SevenNet-l3i5 (machine-learned potential) gives ScAuGe [P63mc] a volume of 19.1 Å³/atom. In the lab, it shows a volume of 18.34 Å³/atom (diffraction).
PET-OMAD-S (machine-learned potential) gives hexagonal NbP [P-6m2, no. 187] a volume of 15.5 Å³/atom.
AM05 predicts that rutile F2Zn [P4_2/mnm, no. 136] (at a pressure of 6 GPa) has a volume of 11.2 Å³/atom. Experimentally, F2Zn (P42/mnm) at ambient pressure has a volume of 11.55 Å³/atom (diffraction).
DFT (PBEsol) predicts that AuAgZn2 [Fm-3m] has a volume of 15.2 Å³/atom. When it is measured, the volume is 15.60 Å³/atom (diffraction).
Stillinger-Weber (force field) predicts that cubic ordered Cd0.25Hg0.75Te [P-43m, no. 215] has a volume of 33.8 Å³/atom.
DFT (PBEsol) gives cubic diamond (C) (at a pressure of 5 GPa) a volume of 5.5 Å³/atom. Experimentally, C (Fd-3m) at ambient pressure has a volume of 5.67 Å³/atom (diffraction).
r2SCAN meta-GGA gives tetragonal ordered Hf0.25Ti0.75N [P4/mmm, no. 123] a volume of 10.1 Å³/atom.
DFT (PBEsol) predicts that β-PbO2 [P42/mnm] has a volume of 14.2 Å³/atom. In experiments on it, the volume is 13.88 Å³/atom (diffraction).
PET-OMat-S (machine-learned potential) predicts that ScAlN2 [P-4m2] (-0.75% biaxial strain in the (100) plane) has a volume of 12.5 Å³/atom.
r2SCAN meta-GGA gives C15 LaNi2 [Fd-3m] a volume of 16.3 Å³/atom. When it is measured, the volume is 16.80 Å³/atom (diffraction).
r2SCAN meta-GGA gives β-LiAl [Fd-3m] (at 15 GPa) a volume of 13.0 Å³/atom.
PET-OMAD-S (machine-learned potential) predicts that trigonal In3Pt2 [P-3m1, no. 164] has a volume of 19.8 Å³/atom.
DFT (PBEsol) predicts that half-Heusler FeSbTa has a volume of 17.0 Å³/atom.
PET-OMAD-S (machine-learned potential) predicts that cubic Nb6SbSn [Pm-3, no. 200] has a volume of 18.1 Å³/atom.
AM05+SOC predicts that HfPtSi [F-43m] (+1.2% biaxial strain in the (001) plane) has a volume of 18.4 Å³/atom. When unstrained HfPtSi (Pnma) is measured, the volume is 15.91 Å³/atom (diffraction).
RPBE gives CsCl-type MgPd (-1% (001) biaxial strain) a volume of 16.8 Å³/atom. In the lab, unstrained MgPd (Pm-3m) shows a volume of 15.19 Å³/atom (diffraction).